PBEsol predicts that Co$_9$Ag$_2$Cu (space group #6) (+1.5% shear strain between [100] and [010]) has an average nearest-neighbour interatomic distance of 2.417 Å, a minimum first-shell coordination distance d$_{min}$ of Cu of 2.426 Å and a longest Cu bond length in the first coordination shell of 2.823 Å. PET-MAD-S 1.6+D3(BJ) (machine-learned potential) gives Hf$_4$S$_7$Se (space group #156) a Voigt–Reuss–Hill shear modulus of 23.24 GPa, a Young's modulus (Voigt–Reuss–Hill average) of 57.25 GPa, an elastic tensor component C$_{11}$ of 135.8 GPa, an elastic tensor component C$_{12}$ of 26.44 GPa, an elastic tensor component C$_{13}$ of 9.25 GPa and an elastic tensor component C$_{33}$ of 33.22 GPa. PBEsol predicts that PbSi$_2$Ge$_3$ (space group #21) has an electronic density of states near the Fermi level (within about 0.4 eV) of 0.091 states/eV per atom. PBE gives Fe$_2$Co$_3$Ni$_3$ (space group #115) (-2% biaxial strain in the (001) plane) a magnetization M of 1.5 μB/atom. CHGNet 0.3.0 (machine-learned potential) gives CaTaNb$_2$O$_6$ (space group #38) (-1.5% biaxial strain in the (100) plane) a strain-induced change in total energy of 6.984 meV per atom and an average in-plane normal stress (+ tensile, − compressive) of -5.728 GPa. GLLB-SC predicts that BaAg2SnS4 (space group I222) (+6.75% shear strain between [100] and [010]) has an effective mass of electrons of 0.35 m0. MACE-MPA-0 (machine-learned potential) predicts that SnGe (space group #166) (+3% biaxial strain in the (0001) plane, other dimensions held) has a strain-induced change in total energy of 13.79 meV per atom and an average in-plane normal stress (+ tensile, − compressive) of 2.268 GPa. HSEsol gives YSc$_3$Al$_2$N$_6$ (space group #5) (-1% biaxial strain in the (001) plane) (remark: doubtful: the step to a band edge, which was taken from another method's bands, may not hold here) a theoretical band gap E$_g$ of 1.5 eV. PET-OMat-S (machine-learned potential) predicts that Ge$_4$Si (space group #74) (-3% biaxial strain in the (001) plane) has an average volume per atom of 22 Å³/atom. LDA gives V$_2$SnGeH$_2$ (space group #25) an electronic density of states near the Fermi level (within about 0.2 eV) of 0.514 states/eV per atom. SevenNet-0 (machine-learned potential) gives Sr$_2$InPO$_6$ (space group #225) a softest optical mode frequency at q = 0 (negative if unstable) of -67.71 cm-1. Measurements on unstrained BaZrO3 (cubic perovskite, Pm-3m) find a smallest direct gap of 4.86 eV (UV-visible transmittance). PBE predicts that cubic BaZrO$_3$ (-0.75% biaxial strain in the (001) plane) has a theoretical E$_g$ (direct) of 3.434 eV.